Calculated properties

Calculations on Zr$_2$TiSnS$_2$Se$_6$ in P1, no. 1 with HSE06+D3(BJ) yield a volume of 22.8 Å³/atom.
With PBEsol, we obtain for HfNb2Mo8 in C2/m a volume of 16.1 Å³/atom.
Calculations on Ni$_5$Cu in P4/mmm, no. 123 with MEAM (force field) yield a volume of 11.1 Å³/atom.
With PET-OMat-S (machine-learned potential), we obtain for Fe$_3$Co$_2$Ni in P4mm, no. 99 a volume of 11.3 Å³/atom.
With r2SCAN, we obtain for Hf$_2$TiGe$_2$ in P4/mbm, no. 127 a volume of 17.9 Å³/atom.
Calculations on Ta3MnRu2 in P4/mmm with r2SCAN+rVV10 yield a volume of 15.1 Å³/atom.
Calculations on CoCu$_6$ in R-3, no. 148 with HSE06 yield a volume of 12.1 Å³/atom.
Calculations on CaZrP in P4/nmm, no. 129 with PET-OMat-S (machine-learned potential) yield a volume of 22.2 Å³/atom.
Calculations on KNa$_2$VSe$_4$ in I-42m, no. 121 with r2SCAN yield a volume of 29.3 Å³/atom.
Calculations on CdSnGe$_2$O$_6$ in C2/c, no. 15 with MACE-MPA-0 (machine-learned potential) yield a volume of 14.8 Å³/atom.
With r2SCAN, we obtain for InAl4PSb4 in I-4 a volume of 28.3 Å³/atom.
Calculations on Co$_3$Cu$_4$ in I4mm, no. 107 with PBEsol yield a volume of 10.9 Å³/atom.
Calculations on orthorhombic InVO$_4$ with GAM yield a volume of 14.3 Å³/atom. Experiment gives it a volume of 13.53 Å³/atom (diffraction).
With r2SCAN+D3(BJ), we obtain for SnGe3Se4S4 in P1 a volume of 27.1 Å³/atom.
With PBEsol+D3(BJ), we obtain for Ba$_3$As$_2$S$_8$ in P-3m1, no. 164 a volume of 24.7 Å³/atom.
Calculations on NiIn$_2$ in Fddd, no. 70 with r2SCAN+rVV10 yield a volume of 18.0 Å³/atom.
Calculations on TiTa$_2$W$_2$Mo$_4$ in C2/m, no. 12 with PET-MAD-S 1.6 (machine-learned potential) yield a volume of 16.3 Å³/atom.
Calculations on Li$_2$Si$_3$GeAs$_6$ in P1, no. 1 with HSE06 yield a volume of 21.8 Å³/atom.
Calculations on SiGeC2 in P-4m2 with HSE06 yield a volume of 11.0 Å³/atom.
Calculations on TaNi$_2$Al$_2$Ge in I4/mmm, no. 139 with HSE06 yield a volume of 13.3 Å³/atom.
With PBEsol, we obtain for A15 Nb$_3$Pb a volume of 18.6 Å³/atom. Measurements on it find a volume of 18.96 Å³/atom (diffraction).
Calculations on Mg8SiGe3O16 in Pm with rigid-ion Morse (force field) yield a volume of 11.0 Å³/atom.
With r2SCAN, we obtain for Ba3Sr3Mg2 in C2/m a volume of 50.4 Å³/atom.
Calculations on Pd$_7$In in I4/mmm, no. 139 with PBEsol yield a volume of 15.1 Å³/atom.
With PET-OMat-S (machine-learned potential), we obtain for Cs$_2$NbCl$_4$I$_2$ in I4/mmm, no. 139 a volume of 38.6 Å³/atom.
Calculations on Cr$_2$HfVN$_4$ in R3m, no. 160 with PET-OMat-S (machine-learned potential) yield a volume of 9.6 Å³/atom.
Calculations on NbMn in Pm-3m, no. 221 with SevenNet-l3i5 (machine-learned potential) yield a volume of 14.4 Å³/atom.
Calculations on Sc$_2$NiAl in P4/mmm, no. 123 with SevenNet-0 (machine-learned potential) yield a volume of 17.7 Å³/atom.
With PET-OMat-S (machine-learned potential), we obtain for lacunar spinel V$_4$GeSe$_8$ a volume of 20.7 Å³/atom.
Calculations on HT-TiPtGe with PET-MAD-S 1.6 (machine-learned potential) yield a volume of 15.6 Å³/atom.
With SevenNet-0+D3(BJ) (machine-learned potential), we obtain for Sr2Ag2ZrSe5 in C2/m a volume of 24.7 Å³/atom.
Calculations on ZrNbGa in I4/mmm with r2SCAN yield a volume of 18.9 Å³/atom.